Calculations on PbCaS2 (space group I41/amd) with DFT (r2SCAN) yield a D_calc of 5.17 g/cm^3, a decomposition energy ΔEd (compound minus competing phases) of 18 meV atom⁻¹ and a cohesive energy of 4.25 eV atom⁻¹.
With r2SCAN, Reuss's bound at 300 K, we obtain for cadmium thioaluminate (space group Pc) a r2SCAN Reuss-averaged bulk modulus at 300 K of 37.9 GPa. Experimentally, CdAl2S4 (defect chalcopyrite, I-4) has a bulk modulus of 44.6 GPa (second-order Birch-Murnaghan fit, high-pressure X-ray diffraction).
With DFT (r2SCAN), we obtain for Hf4Y2NaC2N5 (space group R-3m) a bulk elastic modulus of 165 GPa.
With Boltzmann equation in r2SCAN+rVV10, with Be's mass set to 65.4, we obtain for InBeAsTe (space group R3m) (temperature: 300, mass of: Be, mass: 65.4) a wave-like tunneling fraction of the lattice thermal conductivity at 300 K from the Boltzmann transport equation in r2SCAN with the mass of one element altered of 0.45 %, a relative weight of four-phonon processes in the scattering of heat-conducting phonons at 300 K after changing the mass of one atomic species (r2SCAN Boltzmann transport) of 10.7 %, a Λ50 at 300 K (phonon BTE, r2SCAN, mass of one element changed) of 93.2 nm, a r2SCAN phonon thermal conductivity in the a direction at 300 K from Boltzmann transport theory with one element's mass artificially altered of 12.00 W m⁻¹ K⁻¹, a κl,b (300 K, BTE, r2SCAN, mass substitution on one element) of 12.00 W m⁻¹ K⁻¹ and a κL along c at 300 K (r2SCAN BTE, mass of one atomic species changed) of 10.40 W m⁻¹ K⁻¹.
Calculations on InY4S3 (space group Pm-3m) with phonons alone in PBEsol, at 300 K yield an electronic mean free path ℓ at T = 300 K of 14.7 nm.
Calculations on rutile titania (space group P42/mnm) with r2SCAN+U, of the electrons alone, at long wavelengths yield a refractive index anisotropy (Δn) of 0.214 and an index of refraction of 2.578. In the lab, it shows a size of the birefringence of 0.287 (rutile, at 589 nm) and a refractive index of 2.75 (rutile, mean index).
Calculations on AlIn4Li2As3Se4 (space group I-4m2) with r2SCAN+rVV10 yield a volume of 25.9 Å3/atom.
Calculations on BeHfC (space group P63/mmc) with DFT (r2SCAN) yield a net magnetic moment μ of 0.00 μB per atom.
With hybrid DFT (HSE06), we obtain for TlGaP2 (space group I-42d) a calculated min. direct gap of 0.98 eV, a bandgap calculated with spin–orbit coupling (SOC) of 0.95 eV, a D_calc of 5.94 g/cm^3 and a decomposition energy ΔEd (compound minus competing phases) of 113 meV atom⁻¹.
Calculations on Ca2PbO4 (space group Pbam) with hybrid DFT (HSE06) yield a calculated band gap of 2.77 eV. When Ca2PbO4 (Pbam) is measured, the band gap is 2.94 eV (orthorhombic, powder).
With r2SCAN+rVV10, we obtain for IrSiSe (space group P21/c) (temperature: 300, grain: 20) a c-axis κ_lat at 300 K from first-principles Boltzmann transport (r²SCAN) of 27.42 W m⁻¹ K⁻¹.
With HSE06 with independent particles, at long wavelengths, we obtain for SnNd2S4 (space group I-42d) (wavelength: 193) a static refractive index (HSE06, independent-particle approximation) of 2.93 and a zero-frequency IPA birefringence from the HSE06 band structure of 0.071.
Calculations on MoFeLa2O6 (space group P21/c) with r2SCAN+U yield a D_calc of 6.79 g/cm^3 and a decomposition energy ΔEd (compound minus competing phases) of 8 meV atom⁻¹.
Calculations on Nb2Zr (space group P-3m1) with DFT (r2SCAN) yield a r2SCAN resistivity of a square wire of width 8 nm at 300 K of 59.5 μΩ-cm.
With hybrid DFT (HSE06), we obtain for Fe4Ti3SiTe2 (space group P3m1) a calculated band gap of 1.70 eV.
Calculations on Tl4SiS4 (space group Cc) with HSEsol, of the electrons alone, at long wavelengths yield a refractive index anisotropy (Δn) of 0.134 and an index of refraction of 2.618.
Calculations on ScTiN2 (space group I41/amd) with DFT (r2SCAN) yield a net magnetic moment μ of 0.00 μB per atom.
Calculations on bismuth orthoborate (space group R-3c) with hybrid DFT (HSE06) yield a net magnetic moment μ of 0.00 μB per atom.
With HSEsol, we obtain for HfScBiBaS6 (space group Pc) a volume of 23.1 Å3/atom.
With DFT (r2SCAN), we obtain for Ti2ScNaO6 (space group C2/c) a D_calc of 3.24 g/cm^3, a decomposition energy ΔEd (compound minus competing phases) of 22 meV atom⁻¹ and a cohesive energy of 6.41 eV atom⁻¹.
With hybrid DFT (HSE06), we obtain for Bi3LuPbSi3O13 (space group P63) a calculated band gap of 4.99 eV.
With r2SCAN, quasi-harmonic to first order, we obtain for BeLaB3O7 (space group Pc) a mean linear thermal expansion coefficient at 300 K from r2SCAN of 7.0 ×10⁻⁶ K⁻¹, a r2SCAN average linear TEC in the range 300–1000 K of 9.1 ×10⁻⁶ K⁻¹, a r2SCAN Grüneisen parameter γ at 300 K of 1.39 and a (∂P/∂T)_V at 300 K (r2SCAN) of 3.57 MPa/K.
With Boltzmann equation in PET-MAD, on a structure that the potential relaxed and DFT didn't, we obtain for MgAs4 (space group P41212) (temperature: 300) a wave-like tunneling fraction of κL at 300 K from the Boltzmann transport equation with a machine learning potential of 3.50 %, a MLIP-BTE ratio of four-phonon to total scattering for heat-conducting modes at T = 300 K of 6.1 %, a Λ50 at 300 K (phonon BTE, MLIP) of 51.3 nm, a BTE-calculated a-axis lattice thermal conductivity κL at T = 300 K using a machine learning potential (MLP) of 4.02 W m⁻¹ K⁻¹, a κL along b at 300 K (BTE, MLIP) of 4.02 W m⁻¹ K⁻¹ and a c-axis lattice thermal conductivity at 300 K from the Boltzmann transport equation with a machine-learned potential of 3.22 W m⁻¹ K⁻¹.
Calculations on Zn2TeSe (space group R3m) with ensemble Monte Carlo (on r2SCAN's valleys corrected by HSE06) yield an average electron velocity over the first 50 nm at 100 kV/cm of 3.28 10⁷ cm/s and a v_drift (electrons, F = 100 kV/cm) of 0.77 10⁷ cm/s.